Calculated properties

Compound, Symmetry, System, Functional, Calculated lowest direct bandgap [eV], measured
MgSnN2, P3m1, on the lattice of MgGeN2, DFT-PBE, 0.348, "unstrained MgSnN2 (alloy, Fm-3m): band gap 2.3 eV"
cubic CsRbGeI6, No. 216, at the lattice parameters of CsRbSnI6, DFT-HSE06, 0.259, -
rhombohedral sodium niobium oxide (NaNbO3), No. 160, -, DFT-HSE06, 4.838, "NaNbO3 (Pbcm): smallest direct gap 4.45 eV (295 K, spectroscopic ellipsometry)"
orthorhombic gallium vanadate (GaVO4), No. 65, at the lattice parameters of AlVO4, DFT-PBE, 0.400, -
TaNbS5, Pmn21, -, HSE06@PBE, 1.967, -
calcite-type nickel(II) carbonate, -, -1% [11-20] uniaxial strain, DFT-PBEsol, 1.491, -
GaAlSb2, Cm, +4.5% shear strain between [100] and [010], RPBE, 0.436, -
AlBN2, R3m, "+1% uniaxial strain along [0001], other dimensions held", PBEsol+D3(BJ), 3.793, -
AlGa2N3, Cc, -1% uniaxial strain along [100], PBE0@PBE, 4.478, "AlGa2N3 (alloy, P63mc): band gap 4.09 eV (film, photoluminescence peak)"
tetragonal MgLaYO4, No. 107, -, HSE06@PBE, 4.704, -
rhombohedral SrSnHfZrO6, No. 160, -, r2SCAN0, 5.667, -
orthorhombic silicon dioxide (SiO2), No. 56, -, r2SCAN0, 8.651, "SiO2 (P42/mnm): optical gap 8.75 eV (single crystal, 290 K, optical absorption threshold)"
tetragonal BaCdBiF, No. 129, -2% [001] uniaxial strain, DFT-r2SCAN, 0.403, -
monoclinic Ga8PAs7, No. 8, shear strain of +1.8% between the [001] and [010] directions, PBE+D3(BJ), 0.221, -
tetragonal PbZnSnSe4, No. 82, "+2% [001] uniaxial strain, lateral dimensions fixed", HSE06@PBE, 1.798, -
molybdenum(IV) sulfide (MoS2), -, "2D form, biaxial strain ε_∥ = +1%", DFT-HSE06, 2.176, -